Computed values

Calculations on the TaWN2(11-20) surface (P3m1, trigonal) (t_film = 7.6 Å) with PBE yield a WF of 3.7 eV.
With PBEsol, we obtain for the (110) surface of RhPt (P4/mmm) (7.7 Å film) a WF of 5.5 eV.
With PBE, we obtain for the InSe(010) surface (Pnnm, orthorhombic) (t_film = 16.6 Å) a WF of 4.2 eV. Measurements on InSe (R3m) find a work function of 4.5 eV ((001) face, XPS secondary-electron cutoff).
With r2SCAN, we obtain for the (010) surface of froodite (Bi2Pd) (t_film = 6.5 Å) a WF of 4.2 eV.
Calculations on the Pt5NiSi3(010) surface (Amm2, orthorhombic) (t_film = 16.9 Å) with r2SCAN yield a WF of 5.2 eV.
With PBE, we obtain for the (110) surface of BaMg2N2 (P2/m) (5.4 Å film) (remark: doubtful: the cells may differ in a second way, such as a distortion that only some of them made, so their differences needn't come from the stated change) a WF of 2.4 eV.
With LDA, we obtain for the (110) surface of Ni3Sn4 (C2/m) (7.6 Å film) a WF of 4.7 eV.
Calculations on the (111) surface of VIr3 (Pm-3m) (11.0 Å film) with PBEsol yield a WF of 5.4 eV.
With PBE, we obtain for the fcc Ni(001) surface (t_film = 10.6 Å) a WF of 4.9 eV. As measured, it has a work function of 5.22 eV ((001) face).
Calculations on the (100) surface of Pd2HgCoO4 (C2/m) (5.9 Å film) with LDA yield a WF of 4.4 eV.
With PBE, we obtain for the ordered Ga0.5Al0.5Sb(010) surface (Cm, monoclinic) (t_film = 8.4 Å) a WF of 4.4 eV.
With PBEsol, we obtain for the NiPdSi(110) surface (F-43m, cubic) (t_film = 3.9 Å) a WF of 5.0 eV.